Simulation summary

With rVV10, we obtain for WMoSTe₃ in P3m1, No. 156 (under uniaxial strain of +2% in the [11̄00] direction) a lattice constant a of 3.541 Å, a lattice constant c of 13.76 Å, a density of 7.812 g/cm³, a mean distance to the nearest neighbour of 2.664 Å, a shortest distance from Mo to its first shell of neighbours of 2.744 Å and a longest distance from Mo to its first shell of neighbours of 2.763 Å. Calculations on α-V₂O₅ in Pmmn, No. 59 with PET-OMat-S+D3(BJ) (machine-learned potential) yield a volume of 13 Å³ per atom. As measured, V2O5 (Pmmn) has a volume of 12.80 Å³/atom (292 K, diffraction). With MACE-MPA-0 (machine-learned potential), we obtain for MoIrGe2 in P21 (-1.6% biaxial strain in the (001) plane) an energy relative to the unstrained cell of 4.521 meV/atom and a mean in-plane stress, positive in tension of -3.012 GPa. Calculations on HfMn in P6̄m2, No. 187 with DFT-PBE (remark: not the ground state) yield a lowest optical phonon at the zone centre (negative if imaginary) of 115.1 cm⁻¹. Calculations on ordered W₀.₅Mo₀.₅N in Pnnm, No. 58 (+1.6% equibiaxial strain in (001), other strain components zero) with DFT-PBE (remark: doubtful) yield an energy relative to the unstrained cell of 13.68 meV/atom. With HSE06@PBE, we obtain for ordered Ge₀.₅Si₀.₅O₂ in Imm2, No. 44 (at 5 GPa) a computed smallest direct gap of 6.271 eV. Calculations on Li₄MnCo₃O₈ in R3̄m, No. 166 ((0001) biaxial strain, ε = -1%) with DFT-PBE yield a largest spin moment on one atom of 1.956 μB, an energy relative to the unstrained cell of 2.027 meV/atom and a mean in-plane stress, positive in tension of -3.936 GPa. Calculations on SnSe in Cmcm with rVV10 yield a mean electron mass of 0.22 electron masses. Calculations on Mg3MnSi2O8 in P21/c with PBE+U yield an energy of formation of -3.1 eV per atom. Calculations on marcasite-type RuSb₂ ((100) biaxial strain, ε = +0.75%) with DFT-PBE yield an energy relative to the unstrained cell of 1.583 meV/atom and a mean in-plane stress, positive in tension of 1.425 GPa. Calculations on ordered AlP₀.₄As₀.₆ in R3m, No. 160 ((0001) biaxial strain, ε = +0.5%) with DFT-PBE yield a hole mass (harmonic mean over directions) of 0.279 m_e, an energy relative to the unstrained cell of 0.513 meV/atom and a mean in-plane stress, positive in tension of 0.789 GPa. Calculations on Mo₄AlSe₈ in F4̄3m, No. 216 with PET-OMat-S (machine-learned potential) yield an energy of formation of -0.7 eV per atom.